First-principles data

LDA run on SnGe3O8 (space group C2/m), +1% uniaxial strain along [001], other dimensions held finished: calculated band gap = 1.37 eV
TPSS run on orthorhombic VNbO4 (space group Imm2) finished: magnetic moment = 0.33 μB/atom
LDA run on orthorhombic Sn4SSe2Te (space group Pmm2), (001) biaxial strain, ε = +2% finished: calculated band gap = 0.00 eV
Stillinger-Weber (force field) run on tiemannite (mercury selenide), (001) biaxial strain, ε = +1.2% (remark: without LO-TO splitting) finished: highest zone-center phonon = 215 cm-1 [experiment: unstrained HgSe (F-43m): highest zone-centre phonon = 132 cm⁻¹ (far-infrared reflectivity)]
GGA-PBEsol run on trigonal YLuAl2O6 (space group P-3m1) finished: calculated band gap = 3.64 eV
PET-OMat-S (machine-learned potential) run on Hg3Sn2Se2Te3 (space group I4mm), at 2 GPa finished: volume = 27.8 Å³/atom
optB88-vdW run on monoclinic K4AgAuP2 (space group C2/m), C2/m-type order, 33% pairs of dissimilar atoms (remark: doubtful: it includes the strain energy of another functional's geometry) finished: energy relative to the C2/m order with 100% unlike pairs = 0.991 meV/atom
GGA-PBEsol run on Ta2Mo2Co11Ni (space group Amm2), -0.75% biaxial strain in the (001) plane finished: density of states within about 0.4 eV of the Fermi level = 0.897 states/eV per atom, spin polarisation near the Fermi level = -6.20 %, largest spin moment on one atom = 0.303 μB, energy relative to the unstrained cell = 2.183 meV/atom, mean in-plane stress, positive in tension = -3.942 GPa
GGA-PBE run on monoclinic InGaAlN3 (space group Cm), +2.4% axial strain along [100] at fixed cross-section finished: calculated band gap = 1.05 eV
LAK run on tetragonal SrMg2Pb (space group P4/mmm) finished: formation energy = -0.05 eV/atom
LDA run on hexagonal yttrium nitride (YN) (space group P6_3/mmc) (remark: doubtful: it includes the strain energy of another functional's geometry) finished: formation energy = -1.97 eV/atom [experiment: YN (fcc, Fm-3m): formation enthalpy = -71.5 kcal/mol (298 K)]
GGA-PBE run on hexagonal Co3Pd (space group P-6m2) finished: density of states within about 0.2 eV of the Fermi level = 0.973 states/eV per atom, mean Fermi velocity = 3.014 10⁵ m/s, spin polarisation near the Fermi level = -67.87 %, largest spin moment on one atom = 1.800 μB
GGA-PBEsol run on cubic potassium iodide (KI) (space group Pm-3m), (110) biaxial strain, ε = +1.6% (remark: without LO-TO splitting) finished: highest zone-center phonon = 79 cm-1 [experiment: KI (Fm-3m): highest zone-centre phonon = 101 cm⁻¹ (film, far-infrared transmission)]
GGA-PBE run on hexagonal Ni2AsBr (space group P-6m2), under 5 GPa finished: density of states within about 0.2 eV of the Fermi level = 0.716 states/eV per atom, mean Fermi velocity = 3.212 10⁵ m/s
SevenNet-0 (machine-learned potential) run on NiTi2S2Se2 (space group C2/m) finished: bulk modulus = 88 GPa
GGA-PBE run on hexagonal Hf4AlN3 (space group P6_3/mmc), with the lattice vectors of Ti4AlN3 finished: density of states within about 0.4 eV of the Fermi level = 0.199 states/eV per atom
GGA-PBE run on trigonal Si2GeSn (space group P3m1), (10-10) biaxial strain, ε = +1.2% finished: lattice constant c = 13.72 Å, density = 4.051 g/cm³, mean distance to the nearest neighbour = 2.475 Å, shortest distance from Si to its first shell of neighbours = 2.400 Å, longest distance from Si to its first shell of neighbours = 2.582 Å, strain normal to the (10-10) plane = -0.568 %
rVV10 run on monoclinic manganese(II) bromide (MnBr2) (space group C2/m) finished: density = 4.432 g/cm³, mean distance to the nearest neighbour = 2.702 Å, lattice constant a = 6.699 Å, lattice constant b = 3.866 Å, lattice constant c = 6.607 Å, β of the conventional cell = 109.9 ° [experiment: MnBr2 (CdI2 type, P-3m1): density = 4.385 g/cm³ (298 K, pycnometry in toluene)]
GGA-PBE run on trigonal MgZn7S8 (space group P3m1), (0001) biaxial strain, ε = +1% finished: volume = 20.8 Å³/atom
vdW-DF-cx run on monoclinic HfZrCN (space group Cm), +1.6% axial strain along [100] at fixed cross-section finished: calculated band gap = 0.00 eV
HSEsol run on rhombohedral scandium aluminate (ScAlO3) (space group R3c), (0001) biaxial strain, ε = -1.5% finished: calculated band gap = 6.85 eV
GGA-PBE run on orthorhombic Al2NP (space group Pmc2_1) (remark: without LO-TO splitting) finished: highest zone-center phonon = 645 cm-1
GLLB-SC run on trigonal Zn2SeTe (space group P3m1) finished: electron effective mass = 0.11 m_e
MACE-MPA-0 (machine-learned potential) run on monoclinic MnFe2 (space group C2/m), ε_[001] = -1.2%, uniaxial finished: energy relative to the unstrained cell = 1.318 meV/atom, uniaxial stress, positive in tension = -3.432 GPa
GGA-PBEsol run on tetragonal Fe6CoPt (space group P4/mmm), (001) biaxial strain, ε = +2% finished: strain normal to the (001) plane = -2.576 %
LDA run on rhombohedral iron palladium (FePd) (space group R-3m), (10-10) biaxial strain, ε = -2% finished: magnetic moment = 1.56 μB/atom [experiment: unstrained FePd (disordered fcc, Fm-3m): saturation moment per atom = 1.5 μB (298 K, atomically disordered)]
GGA-PBE run on α-AgSbS2 (space group C2/c), +1.5% uniaxial strain along [001] finished: calculated smallest direct gap = 1.475 eV [experiment: unstrained AgSbS2 (miargyrite, C2/c): band gap = 1.7 eV]
PBE+U run on tetragonal Sr5Mn2InO10 (space group I4/mmm) finished: formation energy = -2.62 eV/atom
PBE0@PBE run on hexagonal CsRbMg2Cl6 (space group P-6m2), (0001) biaxial strain, ε = -1% finished: calculated smallest direct gap = 7.129 eV
CHGNet 0.3.0 (machine-learned potential) run on orthorhombic Ta2NbSi6 (space group C222), (001) biaxial strain, ε = +3% finished: volume = 15.3 Å³/atom
LDA run on tetragonal ScVZn2 (space group P4/mmm), non-spin-polarized finished: density of states within about 0.4 eV of the Fermi level = 0.925 states/eV per atom, energy relative to the ferromagnetic start = -0.05 meV per V atom
r²SCAN+rVV10 run on monoclinic HfPtS4 (space group P2/m) finished: hole mass (harmonic mean over directions) = 0.657 m_e